{"compound": "H2Br3", "space_group": "Fdd2", "method": "HISS", "computed energy band gap [eV]": 0.00}
{"compound": "GeSc₂Te₄", "space_group": "R3̄m", "system": "(0001) biaxial strain, ε∥ = +1.5%, ε⊥ = 0", "method": "r2SCAN+rVV10", "mean nearest-neighbor separation [Å]": 2.905, "smallest first-neighbour distance of tellurium [Å]": 2.846, "maximum first-shell bond length around tellurium [Å]": 3.089}
{"compound": "PbTiO₃ (lead titanate)", "space_group": "P2₁/m", "system": "ε_biax = -1.5% in the (100) plane", "method": "HSE06", "V/N [Å³/atom]": 15.3, "experiment": "unstrained PbTiO3 (P4mm): volume 12.67 Å³/atom (158 K, diffraction)"}
{"compound": "Cd2HgTe3", "space_group": "P-4m2", "method": "r2SCAN", "remark": "without LO-TO splitting", "highest phonon wavenumber at q = 0 (without LO–TO splitting) [1/cm]": 155}
{"compound": "MgHgSe₂", "space_group": "Pmn2₁", "method": "HSE06", "formation enthalpy [eV atom⁻¹]": -0.79}
{"compound": "Ga₆P₃SbAs₂", "space_group": "Cm", "method": "HSE06", "computed energy band gap [eV]": 0.96}
{"compound": "In₅Zn", "space_group": "C2/m", "method": "PBEsol", "average distance from the Zn site to its 12 nearest neighbors [Å]": 3.222}
{"compound": "NaSrAlH6", "space_group": "F-43m", "system": "+3% shear strain between [001] and [110]", "method": "r2SCANh", "computed energy band gap [eV]": 3.80}